Computed values

crystal & space group & measured & theory & remark & formation energy per atom [eV/atom] \\
\hline
Sn$_{4}$RuLi & I4/mcm & - & PBEsol & doubtful: it includes the strain energy of another functional's geometry & -0.29 \\
BeAu & R-3m & - & LDA & - & 0.09 \\
AuNiIn & P63/mmc & - & PBEsol & - & -0.12 \\
ZnPdP$_{4}$ & Pc & - & PET-MAD-S 1.6 (machine-learned potential) & - & -0.26 \\
CsNaNiF6 & F-43m & - & PBE & - & -2.11 \\
TaSn2S6 & P-3m1 & - & PBE+D3(BJ) & - & -0.72 \\
W3MoO12 & P4 & - & r2SCAN & - & -2.24 \\
ordered Hf$_{0.5}$Ti$_{0.5}$O$_{2}$ & P-4m2 & HfTiO4 (orthorhombic alpha-PbO2 type, disordered, Pbcn): formation enthalpy -2034 kJ/mol (powder, 298 K, oxide-melt solution calorimetry with tabulated oxide enthalpies) & PBEsol & - & -3.27 \\
HfW2ZrO8 & P2/m & - & PBEsol & - & -2.58 \\
SnTiSr$_{2}$O$_{6}$ & P4/mmm & - & r2SCAN & doubtful: it includes the strain energy of another functional's geometry & -2.99 \\
TaSbO & C2/m & - & PBE & doubtful: it includes the strain energy of another functional's geometry & -0.98 \\
ordered Ba$_{0.5}$Sr$_{0.5}$TiO$_{3}$ & P4/mmm & - & r2SCAN & doubtful: it includes the strain energy of another functional's geometry & -3.45 \\